Calculated properties

compound	space group	system	lab value	method	remark	result
BaAg<sub>2</sub>GeS<sub>4</sub>	No. 121	-	-	an optimally tuned hybrid (PBE-based)	-	tuned amount of Fock exchange in the short range 28.2 %; Wannier function spread (tuning orbital) 2.45 Å²
BaLaCuO2(BO3)	P4bm	-	-	r²SCAN	-	maximum magnetic moment on an individual atom 0.51 μ_B; saturation magnetic polarisation J<sub>s</sub> 0.00 T
Ag<sub>2</sub>CdGeS<sub>4</sub>(230) slab	No. 31	-	-	r2SCAN+rVV10	perhaps lowered by a distortion	γ<sub>surf</sub> 0.4 J m-2
SmCuO<sub>2</sub> (samarium copper oxide)	No. 166	-	-	r²SCAN	4f moments left out	magnetization M 0.0 Bohr magnetons per atom
Er<sub>4</sub>Cu<sub>5</sub>P<sub>7</sub> (erbium copper phosphide)	No. 121	(103) facet	-	r²SCAN	perhaps lowered by a distortion	γ<sub>surf</sub> 1.1 J m-2
FeCo7	Im-3m	(100) surface	-	r²SCAN	-	γ<sub>surf</sub> 2.7 J m-2
Sr<sub>3</sub>CdO<sub>4</sub> (strontium cadmium oxide)	No. 221	-	-	r2SCAN+rVV10	-	bulk elastic modulus 105 GPa
La<sub>2</sub>Te (lanthanum telluride)	No. 139	-	-	r2SCAN+rVV10	-	crystallographic density D<sub>x</sub> 7.07 g/cm³; E<sub>compound</sub> − E<sub>competing</sub> phases -8 meV per atom; E<sub>coh</sub> 4.89 eV atom⁻¹; DOS at E<sub>F</sub> 0.88 per eV per atom
Ba<sub>2</sub>CdSe<sub>3</sub> (barium cadmium selenide)	No. 62	-	-	GGA-PBEsol	-	shallow-donor binding energy in the hydrogenic effective-mass approximation 18.4 meV; effective Bohr radius of a hydrogenic donor 28.0 Å; ε<sub>static</sub> (point-charge screening) 13.9
Hf<sub>4</sub>PdC<sub>3</sub> (hafnium palladium carbide)	No. 166	-	-	r²SCAN	-	magnetization M 0.0 Bohr magnetons per atom
Ag<sub>2</sub>ZnSiO<sub>4</sub>	No. 82	-	-	HSE	-	theoretical band gap 2.1 eV
Hg2ZnTe3	Cc	(010) surface	-	r2SCAN+rVV10	about 0.3 eV less on a face of like energy	χ (semilocal DFT) 4.74 eV; ionization energy (IE) calculated with a semilocal XC functional 5.05 eV
V3Si2O8	P21/c	-	-	HSE	-	ΔH<sub>f</sub> -2.8 eV atom⁻¹
Co<sub>10</sub>AlB<sub>3</sub> (cobalt aluminum boride)	No. 225	-	-	r²SCAN	-	ΔE for the lowest-energy site swap of two unlike atoms 0.36 eV
monoclinic lanthanum oxyorthosilicate	-	-	optical gap = 4.94 eV (undoped, indirect Tauc plot, diffuse reflectance)	HSE	-	theoretical band gap 6.2 eV
Ca2HfO4	Pbam	(010) surface	-	r²SCAN	-	γ<sub>surf</sub> 1.3 J m-2
Ba<sub>2</sub>LaAg<sub>5</sub>Se<sub>6</sub> (barium lanthanum silver selenide)	No. 12	-	-	r2SCAN+rVV10	-	modulus of rigidity 21 GPa; Young's modulus 55 GPa
Ag<sub>24</sub>Sb<sub>7</sub>SiS<sub>32</sub>(11-1) slab	No. 8	-	-	r²SCAN	-	γ<sub>surf</sub> 0.3 J m-2
Sr2AuSb	Fm-3m	-	-	QSGW	-	minimum direct band gap (QSGW) 1.27 eV
Ca6Al2O	C2/m	(11-1) surface	-	r²SCAN	-	γ<sub>surf</sub> 0.7 J m-2
BiGa(BO<sub>3</sub>)<sub>2</sub>(001) slab	No. 5	-	-	r²SCAN	perhaps lowered by a distortion	γ<sub>surf</sub> 0.8 J m-2
ZrCrMn	Pm	-	-	r²SCAN	-	crystallographic density D<sub>x</sub> 6.60 g/cm³; E<sub>compound</sub> − E<sub>competing</sub> phases 59 meV per atom; E<sub>coh</sub> 4.16 eV atom⁻¹; DOS at E<sub>F</sub> 0.69 per eV per atom
Zr<sub>2</sub>TaTe<sub>6</sub> (zirconium tantalum telluride)	No. 12	-	-	rev-vdW-DF2	-	ΔH<sub>f</sub> -0.7 eV atom⁻¹
Na<sub>4</sub>MgSi<sub>2</sub>Se<sub>6</sub>	No. 5	-	-	r²SCAN	-	modulus of rigidity 21 GPa; Young's modulus 51 GPa
Na-Au-Bi compound Na<sub>2</sub>Au<sub>3</sub>Bi<sub>5</sub>	No. 72	-	-	r2SCAN+rVV10	-	average volume per atom 29 A^3/atom
KMo<sub>2</sub>SbO<sub>8</sub>	No. 2	-	-	r²SCAN	-	theoretical band gap 2.6 eV
Cd<sub>2</sub>ZnSe<sub>3</sub> (cadmium zinc selenide)	No. 44	-	Cd2ZnSe3 (alloy, P63mc): band gap = 1.99 eV (295 K, photoluminescence)	G0W0 with spin-orbit coupling	-	theoretical band gap 1.8 eV
Nd-Ni-In compound Nd<sub>11</sub>Ni<sub>4</sub>In<sub>9</sub>	No. 65	neutral Ni vacancy (VNi)	-	r²SCAN	4f moments left out	ΔM<sub>tot</sub> per vacancy 0.00 μ_B
ordered Ga<sub>0.25</sub>Al<sub>0.75</sub>As	No. 215	-	-	HSE	-	average volume per atom 23 A^3/atom
Cu<sub>16</sub>InGa<sub>15</sub>Te<sub>16</sub>S<sub>16</sub>	No. 1	-	-	HSEsol	-	magnetization M 0.0 Bohr magnetons per atom
Ag<sub>8</sub>Zn<sub>4</sub>Sc<sub>3</sub>MoF<sub>28</sub>(010) slab	No. 6	-	-	r²SCAN	-	γ<sub>surf</sub> 0.6 J m-2
Cu<sub>2</sub>ZnGeTe<sub>2</sub>Se<sub>2</sub>	No. 5	-	-	HSE	-	magnetization M 0.0 Bohr magnetons per atom